- Sr2Mg2GaSn [P21/m]: HSE06 enthalpy of formation -0.5 eV/atom
- Ti3TaIn2 [P4/mmm], (110) surface, 9.3 Å film: OFR2 work function φ 4.4 eV
- SrLa2HfO6 [R3]: HISS computed widest gap in the density of states around EF 6.438 eV, computed occupied-unoccupied gap 6.438 eV
- MgCu3Zn2 (10-10) [P63/mmc], thickness t = 7.2 Å: r²SCAN+D4 work function φ 4.4 eV
- Mg3Ga, film, in (111) orientation,, around 12 angstroms thick, outermost gallium swapped out for tin: HSE06 work function φ 3.7 eV
- GaAlBAs3 [Pm], Si substituting for As (site 6 of 6), 1 in 24: HSE06 computed widest gap in the density of states around EF 0.966 eV, computed occupied-unoccupied gap 0.000 eV
- Zn7S2Te5 [R3m], neutral vacant Zn site (VZn) (site 6 of 7), 42-atom simulation cell: BEEF-vdW computed widest gap in the density of states around EF 0.456 eV, computed occupied-unoccupied gap 0.000 eV
- Pt2Al3 [P-3m1], Mg substitutional on Pt (MgPt), 1 of 18 replaced: HSE06 density of electronic states g(E) within roughly 0.4 eV on either side of the Fermi level 0.153 states/eV per atom
- NiAs-type AlAs [P63/mmc], Si substituting for Al, 1 in 18: BEEF-vdW (remark: doubtful: it includes the strain energy of another functional's geometry) ΔE_sub 1.1 eV
- BaCu4P2 (110) [C2/m], thickness t = 11.4 Å: r2SCAN mean NN distance 2.387 angstrom, film thickness measured between the outermost atomic centers 10.65 angstrom, shortest interatomic distance 2.187 angstrom
- Ca3Al2Si2 [Immm]: r2SCAN a 4.083 angstrom, lattice parameter b 4.548 angstrom, lattice constant c 18.45 angstrom, ρ 2.232 g/cm³, mean NN distance 2.780 angstrom, shortest interatomic distance 2.469 angstrom; vs lab value: a = 4, b = 4.576, c = 18.24 Å (diffraction, on the paper's own axes)
- Sn2Ge2Si9C [Cm]: LDA (remark: doubtful: it includes the strain energy of another functional's geometry) enthalpy of formation 0.2 eV/atom
- LN-type ZnSnO3, W substitutional on Zn (WZn), 1 of 8 replaced: r²SCAN+D3(BJ) ΔE_sub 3.0 eV
- KRb5Br6 [Cm]: r2SCAN enthalpy of formation -2.1 eV/atom
- Ba2Sr7 [P-3m1]: HSE06 density of electronic states g(E) within roughly 0.2 eV on either side of the Fermi level 1.282 states/eV per atom
- rutile SnO2 [P42/mnm]: r²SCANh computed widest gap in the density of states around EF 2.799 eV, computed occupied-unoccupied gap 2.799 eV; vs lab value: band gap 3.5 eV (n-type electrode)